First-principles data

Pt2Ni2GeSi3 [Pm], -2% uniaxial strain along [100] / PBEsol / electronic density of states near the Fermi level (within about 0.2 eV): 0.259 states/eV per atom / strain energy per atom: 4.015 meV/atom / σ (uniaxial, tension positive): -4.447 GPa
ScIn3Al2N6 (scandium indium aluminum nitride) [P3m1, no. 156], +3% uniaxial strain along [0001] / LDA / calculated smallest direct gap: 0.648 eV
MgBe2P2 (magnesium beryllium phosphide) [P-3m1, no. 164] / PBEsol+D3 / elastic tensor component C33: 199.3 GPa / elastic tensor component C44: 43.72 GPa / polycrystalline Poisson's ratio ν (Hill average): 0.244 / isotropic aggregate VP: 8.615 km s⁻¹ / polycrystalline transverse sound velocity: 5.010 km s⁻¹ / Debye temperature (elastic): 690.2 K
Ge3Si5 [Amm2, no. 38] / r2SCAN / calculated VBM–CBM gap: 0.68 eV
half-Heusler VFeSb, on the lattice of NbFeSb / PBE / bulk modulus: 106 GPa
Ni-Cu compound NiCu [Cmmm, no. 65] / PBEsol / volume: 10.9 Å³/atom
Au-Cu compound AuCu [Pm-3m, no. 221] / LDA (remark: doubtful: it includes the strain energy of another functional's geometry) / total energy with respect to the P-6m2 structure: -89.18 meV/atom
Fe2Co2N (iron cobalt nitride) [P4/mmm, no. 123] / PBE / volume: 10.5 Å³/atom
CdZnC4N4S4 [I-4], +1.2% biaxial strain in the (001) plane / PBEsol / strain energy per atom: 0.299 meV/atom / avg. in-plane stress (+ = tension): 0.208 GPa
CrPtO2 [C2/m], +2% biaxial strain in the (010) plane, other dimensions held / PBEsol / strain energy per atom: 16.02 meV/atom / avg. in-plane stress (+ = tension): 11.39 GPa
orthorhombic perovskite KNbO3 / PBE0@PBE / calculated smallest direct gap: 5.588 eV
InAlPAs [P3m1] / PBE / volume: 24.9 Å³/atom
laitakarite (Bi4Se3) [R-3m, no. 166], +1.6% biaxial strain in the (0001) plane / GFN1-xTB (tight binding) / strain energy per atom: 2.995 meV/atom / avg. in-plane stress (+ = tension): 1.103 GPa
Mg4ZnO5 (magnesium zinc oxide) [I4/m, no. 87] / PBE / elastic tensor component C33: 261.6 GPa / elastic tensor component C44: 128.9 GPa / polycrystalline Poisson's ratio ν (Hill average): 0.223 / isotropic aggregate VP: 8.428 km s⁻¹ / polycrystalline transverse sound velocity: 5.033 km s⁻¹ / Debye temperature (elastic): 777.5 K
Pb3HfNb2O9 [Cmmm], -2% biaxial strain in the (001) plane / PBEsol / longest center-to-vertex distance in the Pb coordination polyhedron: 2.880 Å / strain perpendicular to the (001) plane: 1.301 %
Y2Sc2InN5 [R3m] / LDA / calculated smallest direct gap: 1.141 eV
KSr2AsI2 [P-6m2, no. 187] / PBEsol / bulk modulus: 24 GPa
GeZr3O8 [Pmm2], on the lattice of HfZr3O8 / PBE / calculated VBM–CBM gap: 1.55 eV
SnCdGe2N4 [Cm, no. 8] / PBEsol (remark: doubtful) / ΔHf: 0.07 eV atom⁻¹
In2PSb [R3m, no. 160] / PBE / volume: 31.2 Å³/atom
Zr2Rh4AlSb (zirconium rhodium aluminum antimonide) [R-3m, no. 166] / PET-OMAD-S (machine-learned potential) / volume: 16.2 Å³/atom
La2TiNiO6 (lanthanum titanium nickel oxide) [Fm-3m, no. 225] / PET-OMat-S (machine-learned potential) / volume: 12.1 Å³/atom
W2Mo2SeTe7 [P3m1, no. 156] / rev-vdW-DF2 / cell parameter a: 3.504 Å / lattice constant c: 27.94 Å / theoretical density: 8.562 g/cc / mean NN distance: 2.704 Å
CsMnO2 (cesium manganese oxide) [Cmce, no. 64] / PBE+U / maximum spin magnetic moment on a single atom: 3.980 Bohr magnetons
CsKF2 (cesium potassium fluoride) [P4/mmm, no. 123] / PET-MAD-S 1.6 (machine-learned potential) / elastic tensor component C44: 6.29 GPa / polycrystalline Poisson's ratio ν (Hill average): 0.307 / isotropic aggregate VP: 3.319 km s⁻¹ / polycrystalline transverse sound velocity: 1.752 km s⁻¹ / Debye temperature (elastic): 203.2 K
GeSi2N4 [Pm], -3% uniaxial strain along [001], other dimensions held / GFN1-xTB (tight binding) / calculated VBM–CBM gap: 4.37 eV
WC [P63mc], on the lattice of WN / WC / electronic density of states near the Fermi level (within about 0.2 eV): 0.261 states/eV per atom / avg. Fermi velocity vF: 3.799 10⁵ m/s
L10 CoNi / BLYP / electronic density of states near the Fermi level (within about 0.4 eV): 1.141 states/eV per atom / spin polarization near EF: -70.79 % / maximum spin magnetic moment on a single atom: 1.608 Bohr magnetons; vs measured: CoNi (alloy, Fm-3m): ordered moment 1.8 μB (for Co, neutron diffuse scattering)
RbLiCrO3 (rubidium lithium chromium oxide) [Cmcm, no. 63] / PBE+U / volume: 13.3 Å³/atom
HfZrS4 (hafnium zirconium sulfide), 2D slab, +1.5% biaxial strain in its plane / PET-OMAD-S (machine-learned potential) / strain energy per atom: 4.467 meV/atom / mean normal membrane stress (tension positive): 1.232 N/m
zinc-blende InP [F-43m] / GFN1-xTB (tight binding) / arithmetic mean of the Voigt and Reuss shear moduli: 26.08 GPa / Hill Young's modulus EH: 69.37 GPa / elastic tensor component C11: 91.43 GPa / elastic tensor component C12: 56.20 GPa / elastic tensor component C44: 33.94 GPa; vs measured: shear modulus 33 GPa, Young's modulus 86 GPa, C11 102.2 GPa (single crystal, 298 K), C12 58 GPa (zincblende), C44 46 GPa
hexagonal close-packed Pt, +4.5% biaxial strain in the (0001) plane / EAM (force field) / strain energy per atom: 44.21 meV/atom / avg. in-plane stress (+ = tension): 9.856 GPa